First-principles data

crystal; space group; system; functional; remark; work function Φ [eV]; measured
(100) monoclinic CuNi surface; C2/m, #12; film thickness 16.2 Å; revPBE; -; 4.86; -
(100) tetragonal InGa₂AsSb₂ surface; I4̄m2, #119; film thickness 5.5 Å; PBE+D3; -; 4.24; -
(001) orthorhombic MoW₂Si₆ surface; Immm, #71; film thickness 19.4 Å; DFT-LDA; -; 5.14; -
(110) cubic PbCoIrCr surface; F4̄3m, #216; film thickness 4.5 Å; DFT (PBE); doubtful: the run may have ended in a false, metastable or unconverged electronic or spin state; 4.08; -
Pd2Au; Cmcm; (001) surface, 4.0 Å film; revPBE; -; 5.02; -
(110) cubic SnLiMg surface; F4̄3m, #216; film thickness 9.0 Å; r2SCAN+D3(BJ); -; 3.92; -
α-AgF2; Pbca; sheet, 2 layers; DFT (r2SCAN); -; 6.95; -
(001) β-Ag₂Te surface; -; film thickness 3.8 Å; PBE+D4; doubtful; 3.74; -
NbTa₂Ge₄Si₂; -; (001) slab, slab thickness of about 13 Å, surface indexed in the ordered cell; DFT-LDA; -; 4.58; -
Mg2Ge; -; (111) film, about 11 Å thick, with Sn for the outermost Mg; DFT (PBE); -; 3.90; -
PdSb2; Pa-3; (001) surface, 6.5 Å film; DFT (PBEsol); -; 4.57; -
(001) orthorhombic Cu₄Pt surface; Immm, #71; film thickness 19.5 Å; DFT (PBE); -; 4.08; -
(112̄0) 6R-CaSi₂ surface; -; film thickness 5.8 Å; DFT (PBEsol); -; 3.66; -
(101̄0) trigonal Al₂Zn surface; P3̄m1, #164; film thickness 7.3 Å; DFT (PBEsol); -; 4.16; -
TiSnSe4; Pmn21; sheet, 2 layers; DFT (r2SCAN); -; 5.99; -
(101̄0) NiAs-type CrSb surface; -; film thickness 3.5 Å; DFT (r2SCAN); doubtful; 4.81; -
(112̄0) hcp Ni surface; P6₃/mmc, #194; film thickness 5.0 Å; DFT (PBE); -; 4.43; Ni (fcc, Fm-3m): work function 5.15 eV
(100) orthorhombic PdPtSi₂ surface; Pmn2₁, #31; film thickness 7.1 Å; revPBE; -; 4.70; -
(100) tetragonal TlNi₂S₂ surface; I4/mmm, #139; film thickness 7.4 Å; DFT (PBE); -; 4.57; -
AlZnPd; -; (110) slab, approx. thickness 8 Å, Hg instead of the outermost Zn; optB86b-vdW; -; 4.31; -
(110) cubic MgTi surface; Pm3̄m, #221; film thickness 14.1 Å; DFT (r2SCAN); -; 3.75; -
Fe; Fm-3m; (111) surface, 7.9 Å film; DFT (PBE); doubtful; 5.11; Fe (Im-3m): work function 4.81 eV ((111) face)
SrFePdGe2; I-4m2; (100) surface, 4.2 Å film; DFT (PBEsol); -; 3.75; -
(100) tetragonal AgTi surface; P4/nmm, #129; film thickness 5.7 Å; optB86b-vdW; -; 3.87; -